Simulation summary

FLaS (space group P4/nmm, no. 129) / GW (G0W0 from r2SCAN) / theoretical band-gap energy 3.06 eV [observed: optical gap = 2.8 eV (at an unstated temperature)]
F5FeMn (space group P321, no. 150) / r2SCAN+U / total magnetic moment per atom 0.00 Bohr magnetons per atom
Ge3LaOs4Ta (space group I4mm, no. 107) / r2SCAN meta-GGA / density 14.01 g/cc / energy of cohesion 6.55 eV per atom / electronic DOS g(E_F) 0.41 per eV per atom
Co2FeGe2 (space group P-6m2, no. 187) / r2SCAN meta-GGA / E_f 0.07 eV per atom
YFe2Ge2 (space group I4/mmm) / DFT (PBEsol) / total magnetic moment per atom 0.00 Bohr magnetons per atom
BiCsS2 (space group R-3m, no. 166) / r2SCAN+rVV10 / bulk modulus B_0 43 GPa
MnGe2 (space group I4/mcm) / DFT (PBE) / E_f -0.03 eV per atom
BaPb2Pd3 (space group Pmmn, no. 59) / r2SCAN meta-GGA / total magnetic moment per atom 0.00 Bohr magnetons per atom
As4FKO6 (space group C2/m, no. 12) / r2SCAN+rVV10 / total magnetic moment per atom 0.00 Bohr magnetons per atom
RbBaAlF6 (space group F-43m) / HSE06 hybrid DFT / theoretical lowest direct bandgap 9.91 eV
MnNaSb (space group P4/nmm, no. 129) / HSE06 hybrid DFT / total magnetic moment per atom 0.00 Bohr magnetons per atom
Cs2LaTe2Cl (space group P-3m1) / r2SCAN+rVV10 / total magnetic moment per atom 0.00 Bohr magnetons per atom
Mg2Ni9Y (space group R-3m, no. 166) / r2SCAN meta-GGA / density 7.08 g/cc / formation energy ΔE_cp relative to the most competing phases -5 meV atom⁻¹ / energy of cohesion 4.35 eV per atom / electronic DOS g(E_F) 0.66 per eV per atom
wurtzite MgTe / DFT (PBE) / V/N 34.5 Å³ per atom [observed: volume = 33.00 Å³/atom (diffraction)]
Ni4O8Te (space group C2/m, no. 12) / r2SCAN meta-GGA / total magnetic moment per atom 0.15 Bohr magnetons per atom
Ga2Rh3V (space group P-3m1, no. 164) / DFT (PBE) / V/N 14.0 Å³ per atom
corundum-type Ga2O3 / r2SCAN+rVV10 / E_f -2.14 eV per atom [observed: Ga2O3 (C2/m): formation enthalpy = -1089 kJ/mol, or -2.258 eV/atom (298 K, Kubaschewski thermochemical tables)]
LiLaGe (space group P63mc) / DFT (PBE) / total magnetic moment per atom 0.00 Bohr magnetons per atom
K2Mn3O17V8 (space group P1, no. 1) / r2SCAN+U / E_f -2.37 eV per atom
CsF4Mn (space group P4/n, no. 85) / r2SCAN meta-GGA / V/N 16.7 Å³ per atom [observed: volume = 17.45 Å³/atom (293 K, diffraction)]
HfO4Sn (space group P2/c, no. 13) / r2SCANh / V/N 12.0 Å³ per atom
Cr3N2 (space group I4/mmm, no. 139), no spin / DFT (PBE) / E_f -0.31 eV per atom
BaCaSi (space group Pnma, no. 62) / r2SCAN+rVV10 / V/N 32.6 Å³ per atom
B3Be4Ni3 (space group P6_3mc, no. 186) / DFT (PBE) / E_f -0.18 eV per atom
InMgYb (space group P-62m, no. 189) / r2SCAN meta-GGA / E_f -0.43 eV per atom
spinel CdFe2O4 / r2SCAN+rVV10 / largest site-resolved magnetic moment 3.90 μB / magnetisation μ_0M 0.00 T / energy gain of the FM state over the most stable alternative spin configuration -59 meV per magnetic atom
Ac2HfS4Se (space group Pmc2_1, no. 26) / r2SCAN+rVV10 / E_f -2.27 eV per atom
Sr2CoO3Cl (space group Pmmn) / r2SCAN meta-GGA / V/N 15.6 Å³ per atom [observed: Sr2CoO3Cl (P4/nmm): volume = 15.22 Å³/atom (diffraction)]
BaI3Tl (space group R3c, no. 161) / DFT (PBE) / theoretical lowest direct bandgap 3.52 eV
Co2Ga2S5 (space group C2, no. 5) / r2SCAN meta-GGA / largest site-resolved magnetic moment 2.24 μB / magnetisation μ_0M 0.00 T / energy gain of the FM state over the most stable alternative spin configuration -100 meV per magnetic atom
Cs2KSmCl6 (space group Fm-3m) / r2SCAN+rVV10 / E_f -2.51 eV per atom
BaCl4Tl2 (space group I4/mmm, no. 139) / r2SCAN+rVV10 / total magnetic moment per atom 0.00 Bohr magnetons per atom